DFT results

Crystal & Space group & System & Method & Remark & Result & experimental value \\
\hline
tetragonal SrIn₄ & I4/mmm & lattice parameters set to KIn₄ values & HSE06 & - & theoretical band gap 0.0 eV & - \\
CdInAlSe3Te & P1 & +1.2% uniaxial strain along [100] & r²SCAN & without LO-TO splitting & highest-frequency Γ mode without LO–TO splitting 354 1/cm & - \\
monoclinic Sn₆Se₅Te & C2/m & lattice parameters set to Pb₆Se₅Te values & LDA & - & theoretical band gap 0.0 eV & - \\
tetragonal YGaO₂Se & P4mm & - & HSE06 & doubtful & harmonic mean of the directional hole effective masses 0.731 m_0 & - \\
tetragonal TaAu & P4/nmm & periodic 4/4 multilayer & r²SCAN & - & average volume per atom 18 Å³/atom & - \\
rhombohedral Hg₂Zn₃S₃Se₂ & R3m & - & r²SCAN & - & lattice constant a 3.991 Å; cell length c 50.40 Å; mass per unit volume 6.099 g/cm³; ⟨dNN⟩ 2.418 Å & - \\
tetragonal CaIn₂Te₄ & I4/m & - & PBEsol & - & average volume per atom 35 Å³/atom & - \\
tetragonal PtAu₃ & P4/mmm & - & optB86b-vdW & - & density of electronic states g(E) within roughly 0.4 eV on either side of the Fermi level 0.466 states/eV per atom & - \\
AlB2N3 & P63mc & -0.5% biaxial strain in the (0001) plane & r²SCAN & - & strain component in the direction normal to (0001) 0.116 % & - \\
CsCl-type ScAg & - & - & LDA & - & average volume per atom 19 Å³/atom & volume 19.86 Å³/atom (diffraction) \\
tetragonal Au₂InSn₃ & P4̄m2 & - & optB88-vdW & - & formation enthalpy -0.1 eV atom⁻¹ & - \\
monoclinic CoIr₃Ge₄ & Pm & - & HSE06 & doubtful: it relaxed to a cell whose proportions differ from the given one's by over 8% & average volume per atom 15 Å³/atom & - \\
tetragonal TaNbWCu & P4mm & - & optB88-vdW & - & formation enthalpy 0.0 eV atom⁻¹ & - \\
hexagonal Ta₃Mo₃Ge₂Si & P6̄2m & - & SevenNet-0 (machine-learned potential) & - & average volume per atom 16 Å³/atom & - \\
HfNb2Te6 & P-31m & - & HSE06+D3(BJ) & - & formation enthalpy -0.6 eV atom⁻¹ & - \\
tetragonal MgIn₃ & I4/mmm & - & HISS & - & density of electronic states g(E) within roughly 0.2 eV on either side of the Fermi level 0.349 states/eV per atom; mean Fermi velocity ⟨vF⟩ 13.71 10⁵ m/s & - \\
Li2SnN2 & P-3m1 & - & PET-OMat-S+D3(BJ) (machine-learned potential) & - & average volume per atom 10 Å³/atom & - \\
tetragonal MnV₃P₂ & I4mm & - & PET-OMat-S (machine-learned potential) & - & single-crystal elastic constant C44 91.93 GPa; νH 0.309 & - \\
tetragonal HfTiCu₄In₂ & P4/mmm & - & LDA & - & theoretical band gap 0.0 eV & - \\
rhombohedral Zr₃Bi₂ & R3̄m & - & HSE06 & - & density of electronic states g(E) within roughly 0.2 eV on either side of the Fermi level 0.610 states/eV per atom & - \\
orthorhombic WPt₂ & Immm & - & rev-vdW-DF2 & - & density of electronic states g(E) within roughly 0.2 eV on either side of the Fermi level 0.562 states/eV per atom; mean Fermi velocity ⟨vF⟩ 5.599 10⁵ m/s & - \\
CoNi3 & R-3m & - & HISS & - & density of electronic states g(E) within roughly 0.2 eV on either side of the Fermi level 0.281 states/eV per atom; spin polarization near the Fermi level -26.21 %; highest spin magnetic moment among all atomic sites 1.991 μB & CoNi3 (Fm-3m): ordered moment 1.9 μB (for Co, neutron diffraction) \\
trigonal Hf₂TiGeC₄ & P3m1 & - & HSE06 & - & average electron effective mass 0.53 m_0 & - \\
tetragonal VTiTaO₆ & P4₂nm & - & PBEsol+DMFT & - & maximum dynamically screened moment of a d shell in the paramagnetic state 1.937 μB; max. d-shell μ_inst 2.160 μB & - \\